Simulation summary

orthorhombic Al2 Co1 Ni2 Ti1 [Amm2, No. 38]; r2SCAN meta-GGA; maximum first-shell bond length around nickel 3.080 Å
orthorhombic ordered AlP₀.₂₅As₀.₇₅ [Amm2, No. 38], (001) biaxial strain, ε = +0.75%; GGA-PBE; a-axis length 4.047 Å; length of lattice vector b 8.091 Å; unit-cell edge length c 11.27 Å; mass per unit volume 3.273 g/cm3; average nearest-neighbor distance ⟨d_NN⟩ 2.444 Å; d_min(Al–first shell) 2.417 Å
ReRh [P4/mmm], -1% uniaxial strain along [110]; GGA-PBE; average lateral strain 0.346 %
LiAg2Cd [Fm-3m], on the lattice of ScAg2Cd; PET-OMAD-S (machine-learned potential); lowest ω_opt(Γ) (< 0 if imaginary) 70.84 cm-1
rhombohedral Ge1 O6 Sn1 Zn2 [R3, No. 146], (101̄0) biaxial strain, ε = +1.5%; GGA-PBE; unit-cell edge length c 13.95 Å; mass per unit volume 6.324 g/cm3; average nearest-neighbor distance ⟨d_NN⟩ 1.974 Å; d_min(O–first shell) 1.920 Å; maximum first-shell bond length around oxygen 2.337 Å; strain perpendicular to the (101̄0) plane -1.131 %
tetragonal Lu1 Mg1 O4 Y1 [I4mm, No. 107]; GGA-PBEsol; computed band gap 3.21 eV
CoNi3Sn4 [R3]; DFT-LDA; N(E_F) 0.589 states/eV per atom
In2AlAs3 [P3m1]; SevenNet-l3i5 (machine-learned potential); cell volume per atom 27.6 A^3/atom
tetragonal Cd4 Sc1 [I4/m, No. 87], uniaxial strain ε = -3% along [001]; GGA-PBEsol; average lateral strain 1.101 %
tetragonal Ag1 Al10 Cu1 Nb2 Ta2 [I4/mmm, No. 139], (001) biaxial strain, ε = +3%; PW91 (remark: doubtful: the average over energy may be far from the value at the Fermi level itself, and can even change the other way); average DOS within approximately ±0.4 eV of the Fermi level 0.625 states/eV per atom
orthorhombic As1 Mg3 P1 [Pmm2, No. 25], under biaxial strain of +3% in the (010) plane, other dimensions fixed; GW (G₀W₀@PBE); computed smallest valence-to-conduction band gap at the same k-point 1.816 eV
trigonal S [P3₁21, No. 152]; SevenNet-0 (machine-learned potential) (remark: doubtful: it relaxed to a cell whose proportions differ from the given one's by over 8%); cell volume per atom 31.4 A^3/atom; vs experimental value: S (Fddd): volume 25.52 Å³/atom (diffraction)
hexagonal ordered FeSe₀.₅Te₀.₅ [P6̄m2, No. 187]; GGA-PBE; a-axis length 4.027 Å; mass per unit volume 7.380 g/cm3; average nearest-neighbor distance ⟨d_NN⟩ 2.518 Å
orthorhombic Hf1 N1 Ti1 [Pmn2₁, No. 31]; r2SCAN meta-GGA; enthalpy of formation -1.41 eV/atom
trigonal C1 O8 Si2 Sn1 [P3m1, No. 156], at 6 GPa; GGA-PBEsol; a-axis length 5.202 Å; unit-cell edge length c 8.599 Å; mass per unit volume 2.595 g/cm3; average nearest-neighbor distance ⟨d_NN⟩ 1.514 Å; d_min(O–first shell) 1.353 Å; maximum first-shell bond length around oxygen 1.594 Å
trigonal Cs₃Sb₂Cl₉ [P321, No. 150], (112̄0) biaxial strain, ε = -2.25%; GLLB-SC; hole effective mass (harmonic mean over directions) 0.927 m_e
Ba2LaSbO6 [R-3]; PET-OMAD-S (machine-learned potential); cell volume per atom 16.2 A^3/atom
monoclinic Ag3 Au1 Sn4 [P2/m, No. 10]; GGA-PBEsol; enthalpy of formation -0.07 eV/atom
hexagonal Mn5 Si3 [P6₃/mcm, No. 193], (0001) biaxial strain, ε = +1.5%; r2SCAN meta-GGA; computed band gap 0.00 eV; vs experimental value: unstrained Mn5 Si3 (P63/mcm): band gap 0 eV (metallic, no gap)
tetragonal Co1 In3 [P4₂/mnm, No. 136], under biaxial strain of +1.5% in the (001) plane, other dimensions fixed; SCAN; average DOS within approximately ±0.4 eV of the Fermi level 0.418 states/eV per atom
tetragonal Ag2 Se1 [I4/mmm, No. 139]; GGA-PBE; cell volume per atom 22.3 A^3/atom; vs experimental value: Ag2 Se1 (P212121): volume 19.86 Å³/atom (290 K, diffraction)
wurtzite BAs, under biaxial strain of +2% in the (0001) plane, other dimensions fixed; GGA-PBEsol; computed smallest valence-to-conduction band gap at the same k-point 1.562 eV; vs experimental value: unstrained BAs (F-43m): smallest direct gap 4.12 eV (298 K, ellipsometry)
trigonal ordered ZnS₀.₅Se₀.₅ [P3m1, No. 156]; Stillinger-Weber (force field); Hill-averaged shear modulus G_H 34.32 GPa; Hill Young's modulus E_H 90.60 GPa; single-crystal elastic constant C11 122.5 GPa; single-crystal elastic constant C12 61.47 GPa; single-crystal elastic constant C13 59.72 GPa; single-crystal elastic constant C33 150.3 GPa
triclinic Mg2 S2 Se1 Te1 Zn2 [P1, No. 1], under biaxial strain of -3% in the (001) plane, other dimensions fixed; GGA-PBE; conduction-band effective mass 0.20 m_e
rhombohedral Pb7 S4 Se3 [R3̄m, No. 166], R3̄m ordering, 29% unlike pairs; GGA-PBE; cell volume per atom 28.3 A^3/atom
tetragonal Ba2 In1 O6 Sb1 [P4/mmm, No. 123]; GGA-PBE (remark: doubtful: it includes the strain energy of another functional's geometry); enthalpy of formation -2.08 eV/atom
willemite-II Si₃N₄, (001) biaxial strain, ε = +1%; r²SCAN+rVV10; cell volume per atom 9.6 A^3/atom; vs experimental value: unstrained Si3N4 (P63/m): volume 10.39 Å³/atom (150 K, diffraction)
orthorhombic Co1 Ni2 Si6 [Immm, No. 71], under biaxial strain of +1.5% in the (001) plane, other dimensions fixed; SevenNet-0 (machine-learned potential); total energy per atom referenced to zero strain 5.676 meV atom⁻¹; average in-plane normal stress (+ tensile, − compressive) 4.475 GPa
VS2, sheet; MS2; EA 5.86 eV
hexagonal Cs3 F9 V2 [P6₃/mmc, No. 194]; r2SCAN meta-GGA; computed gap between occupied and unoccupied bands at the sampled k-points (may overestimate the band gap, reported as 0 below 0.1 eV) 0.93 eV
rhombohedral ordered InTe₀.₅Se₀.₅ [R3m, No. 160], at 2 GPa; DFT-LDA; cell volume per atom 28.6 A^3/atom
orthorhombic P2 S5 [Fdd2, No. 43]; GGA-PBEsol; cell volume per atom 24.5 A^3/atom